Computed values

Li2SbNbO6 in R-3
functional: HSE06 hybrid DFT
theoretical widest gap near the Fermi level: 4.246 eV
theoretical gap between filled and empty levels: 4.246 eV

SnGe2SeTe2 in Cm, (010) surface, 8.5 Å film
functional: GGA-PBE
electron affinity: 3.97 eV

Al₂NiCo in P4/mmm, Zn-for-Co substitution (Zn_Co), 1/8 substitution
functional: GGA-PBEsol
lattice constant a: 2.864 Å
lattice constant c: 5.693 Å
mean distance from the doped site to its 8 nearest neighbours: 2.527 Å
change in volume per atom: 1.661 %

Pt₃TeSe₅ in P3m1, Bi-for-Pt substitution (Bi_Pt) (site 2 of 3), 1/12 substitution
functional: r2SCAN+D3(BJ)
substitution energy: 1.09 eV

Mg₃SrSe₄ in Pm3̄m
functional: GGA-PBEsol
volume: 23.2 Å³ per atom

CsVBr3 in P63/mmc, (11-20) surface, 11.2 Å film
functional: GGA-PBEsol
remark: not the ground state
surface energy: 0.15 J/m²

ordered Sn₀.₅Ge₀.₅O₂ in Cmmm
functional: DFT-LDA
bulk modulus: 230 GPa

TiKRbCl₆ in F4̄3m, Sn-for-Ti substitution (Sn_Ti), 1/4 substitution
functional: HSE03
theoretical widest gap near the Fermi level: 3.209 eV
theoretical gap between filled and empty levels: 3.209 eV

orthorhombic platinum monosilicide in Pnma
functional: GGA-PBEsol
formation energy: -0.73 eV per atom
experiment: formation enthalpy -120 kJ/mol (298.15 K)

Ta6CN5 in Amm2
functional: r2SCAN meta-GGA
density of states within about 0.4 eV of the Fermi level: 0.125 states/eV per atom

CuAgS₂ in P2₁/c, (0 1 0)-oriented surface, slab thickness = 9.5 Å
functional: GGA-PBE
mean distance to the nearest neighbour: 2.292 Å
distance between the film's outermost nuclei: 7.692 Å
shortest distance between two atoms: 2.183 Å

ordered PtS₀.₂₅Se₁.₇₅ in Pm, Fe-for-Pt substitution (Fe_Pt) (site 3 of 3), 1/8 substitution
functional: rev-vdW-DF2
substitution energy: 0.24 eV

ordered Na₀.₂₅Li₀.₇₅I in Pm3̄m
functional: rSCAN
electron effective mass: 0.31 electron masses

MoW₂N₃ in P6̄m2
functional: GGA-PBEsol
density of states within about 0.4 eV of the Fermi level: 0.506 states/eV per atom

nickel disilicide in Fm3̄m, (1 1 1)-oriented surface, slab thickness = 15.6 Å
functional: r2SCAN meta-GGA
work function: 4.66 eV
experiment: NiSi2 (Fm-3m): work function 5.03 eV

SnBa in Cmcm
functional: MACE-MPA-0 (machine-learned potential)
volume: 39.6 Å³ per atom
experiment: volume 38.53 Å³/atom (diffraction)

ScSb₃SeTe₅ in Cm
functional: PBE+D3(BJ)
theoretical band gap: 0.35 eV

magnesium metasilicate in C2/m, (1 0 0)-oriented surface, slab thickness = 6.3 Å
functional: MACE-MPA-0 (machine-learned potential)
surface energy: 0.19 J/m²

Pt₂NaSe₃ in P6₃mc, Sb-for-Se substitution (Sb_Se) (site 2 of 2), 1/12 substitution
functional: GGA-PBEsol
remark: doubtful
net spin moment of the cell: 0.324 μB
largest spin moment on one atom: 0.042 μB

ordered In₀.₂Ga₀.₈Sb in R3m, (112̄0)-oriented surface, slab thickness = 6.7 Å
functional: GGA-PBE
surface energy: 0.42 J/m²

NiCoSi₄ in P4/mmm, (1 0 1)-oriented surface, slab thickness = 6.2 Å
functional: GGA-PBEsol
remark: doubtful
density of states within about 0.2 eV of the Fermi level: 0.220 states/eV per atom

TiHf₂N₃ in C2/m
functional: GGA-PBEsol
density of states within about 0.4 eV of the Fermi level: 0.342 states/eV per atom

Ti6CP5 in P2/m, O substituting for P (site 2 of 3), 10% O
functional: GGA-PBEsol
lattice constant a: 5.877 Å
lattice constant b: 3.342 Å
lattice constant c: 8.341 Å
mean distance from the doped site to its 6 nearest neighbours: 2.273 Å
change in volume per atom: -3.359 %

3C-carborundum in F4̄3m
functional: HSEsol
theoretical band gap: 2.19 eV
experiment: band gap 2.42 eV (2 K)

Cr in Im-3m, (001) surface, 8.5 Å film
functional: MACE-MPA-0 (machine-learned potential)
surface energy: 3.43 J/m²
experiment: Cr (Im-3m): mean surface energy 2.3 J/m² (at the melting point)

ordered Zr₀.₅Ti₀.₅GeSi in C2
functional: r2SCAN meta-GGA
lattice constant a: 5.055 Å
lattice constant b: 8.664 Å
lattice constant c: 5.103 Å
density: 5.820 g/cm³
mean distance to the nearest neighbour: 2.639 Å
mean distance from Zr to its 10 nearest neighbours: 2.811 Å

ordered Mg₀.₅Zn₀.₅O in P6̄m2, (112̄0)-oriented surface, slab thickness = 3.5 Å
functional: r2SCAN meta-GGA
surface energy: 1.21 J/m²

TeSe in C2, neutral O in an interstitial position (Oᵢ), 36-site supercell
functional: GGA-PBE
largest shift of a host atom: 0.335 Å

Sn₂Hf₃Ca₃C₂ in P4̄m2
functional: PET-OMAD-S (machine-learned potential)
elastic constant C44: 53.29 GPa
Poisson's ratio (Hill average): 0.215

argutite (germanium(IV) oxide), neutral missing O atom (v_O), 24-atom supercell, O-rich conditions
functional: SevenNet-0 (machine-learned potential)
formation energy: 4.73 eV

GaSr₃P₃ in Cmce, neutral missing Sr atom (v_Sr) (7-fold site), 28-site supercell
functional: HSEsol
theoretical widest gap near the Fermi level: 1.326 eV
theoretical gap between filled and empty levels: 0.000 eV

Ti, (10-10) film, about 14 Å thick, with Mo for the outermost Ti
functional: GGA-PBEsol
density of states within about 0.2 eV of the Fermi level: 1.312 states/eV per atom